TM predicts that Pb6SnS3Se4 (#8) (remark: doubtful: it includes the strain energy of another functional's geometry) has an enthalpy of formation of -0.55 eV per atom.

rVV10 gives selenium (#166) (at a pressure of 8 GPa) a cell volume per atom of 22.3 Å^3/atom. As measured, Se (P21/c) at ambient pressure has a volume of 29.81 Å³/atom (299 K, diffraction).

MACE-MPA-0 (machine-learned potential) predicts that Hg3Zn5S5Se3 (#156) has a cell volume per atom of 23.9 Å^3/atom.

r²SCAN+D3(BJ) gives TlGaSeTe (#160) an elastic stiffness c44 of 8.83 GPa and a Poisson's ratio νH in the Hill approximation of 0.265.

WC predicts that FrLi3S2 (#164) has a computed min. direct gap of 2.720 eV.

PBEsol predicts that Ti3Ru3IrPt2Sn3 (#44) (+2.25% strain applied along the [100] axis) has a cell volume per atom of 15.6 Å^3/atom.

r2SCAN predicts that MgSnF6 (P4/mmm) (P4/mmm order with 33% unlike pairs) has a cell volume per atom of 16.0 Å^3/atom.

MVS gives CuP2MoSe6 (C2) an electron effective mass of 1.19 m0.